DFT results

Crystal & Space group & System & Theory & Remark & Result & expt. \\
\hline
zinc tin oxide (Zn$_2$SnO$_4$) & Cmmm & - & optB88-vdW & - & cell volume per atom 12 Å³ per atom & - \\
hexagonal MoP & - & +2.4% uniaxial strain along [1-100], other dimensions held & DFT-r2SCAN & - & near-Fermi-level density of states (DOS, window half-width ≈ 0.2 eV) 0.406 states/eV per atom; avg. Fermi velocity v$_F$ 5.978 10⁵ m/s; total energy per atom referenced to zero strain 9.027 meV atom⁻¹; σ (uniaxial, tension positive) 8.170 GPa & - \\
BaCu$_2$O$_3$SeTi & P1 & - & DFT-r2SCAN & without LO-TO splitting & maximum zone-center phonon frequency (no LO-TO splitting) 712 1/cm & - \\
tantalum niobium tungsten silicide (TaNbWSi$_6$) & Fmm2 & - & DFT-PBEsol & - & cell volume per atom 14 Å³ per atom & - \\
silver aluminum selenide (AgAlSe$_2$) & P3m1 & -0.5% biaxial strain in the (0001) plane & PET-OMat-S (machine-learned potential) & - & cell volume per atom 22 Å³ per atom & unstrained AgAlSe2 (I-42d): volume = 23.83 Å³/atom (diffraction) \\
MgPb$_2$SSe$_2$ & Imm2 & +1.5% uniaxial strain along [100] & DFT-r2SCAN & - & frequency of the lowest Γ-point optical mode (negative values denote imaginary frequencies) -28.99 1/cm; mean clamped-ion dielectric constant 11.16; zero-frequency electronic refractive index (directional average) 3.341 & - \\
CdF$_6$Si & Fm$\bar{3}$m & - & DFT (LDA) & - & Poisson's ratio (Voigt–Reuss–Hill average) 0.371 & - \\
TiCuB & Cmcm & -2.25% biaxial strain in the (001) plane & N12 & - & near-Fermi-level density of states (DOS, window half-width ≈ 0.2 eV) 0.355 states/eV per atom; total energy per atom referenced to zero strain 13.98 meV atom⁻¹; average in-plane normal stress (+ tensile, − compressive) -9.321 GPa & - \\
cadmium hafnium oxide (Cd$_6$HfO$_8$) & Fm$\bar{3}$m & on the lattice of Ca6HfO8 & MACE-MPA-0 (machine-learned potential) & - & frequency of the lowest Γ-point optical mode (negative values denote imaginary frequencies) 51.68 1/cm & - \\
B$_2$O$_3$S$_3$SrZr & P1 & - & DFT-r2SCAN & doubtful & hole effective mass (harmonic mean over directions) 3.361 m_e & - \\
GeRu$_4$Si$_3$Sr$_2$ & Amm2 & at 5 GPa & DFT-PBEsol & - & near-Fermi-level density of states (DOS, window half-width ≈ 0.2 eV) 0.393 states/eV per atom & - \\
Cu3In3SiSe8 & P-4 & - & DFT-PBEsol & without LO-TO splitting & maximum zone-center phonon frequency (no LO-TO splitting) 409 1/cm & - \\